PBE+U predicts that Na2LiCrO3 [#136] has a net spin moment of 0.0 Bohr magnetons per atom.
MACE-MPA-0 (machine-learned potential) predicts that Cr3Co3Ge2 [#187] (remark: without LO-TO splitting) has a highest-frequency Γ mode without LO–TO splitting of 279 cm^-1.
DFT (PBEsol) gives ZnAl [Pm-3m] (remark: doubtful: the cell is unstable against strain in DFT) an elastic constant C11 of 46.44 GPa, an elastic constant C12 of 87.32 GPa and an elastic constant C44 of 22.65 GPa.
DFT (PBE) gives BaCaNI [#25] (under 2 GPa pressure) a density of states N(E) averaged over approximately E_F ± 0.2 eV of 0.136 states/eV per atom.
DFT (PBE) gives a two-dimensional structure of MoSSe (+1% equibiaxial in-plane strain) (remark: doubtful) an ionisation energy of 6.0 eV.
DFT (r2SCAN) gives Y3Sc3FeSb2 [#38] (under uniaxial strain of +2% in the [010] direction) a lattice constant a of 4.046 Å, a unit-cell edge length b of 13.91 Å, a lattice parameter c of 7.895 Å, a mass per unit volume of 5.240 g/cm³, a mean distance to the closest neighbouring atom of 2.883 Å and a shortest Fe–neighbor distance in the first coordination shell of 2.647 Å.
r²SCAN+D4 gives Li3SI [#146] a calculated energy gap of 4.1 eV.
rVV10 gives fluorite-type silicon dioxide a calculated smallest direct gap of 1.956 eV. In experiments on SiO2 (P42/mnm), the optical gap is 8.75 eV (single crystal, 290 K, optical absorption threshold).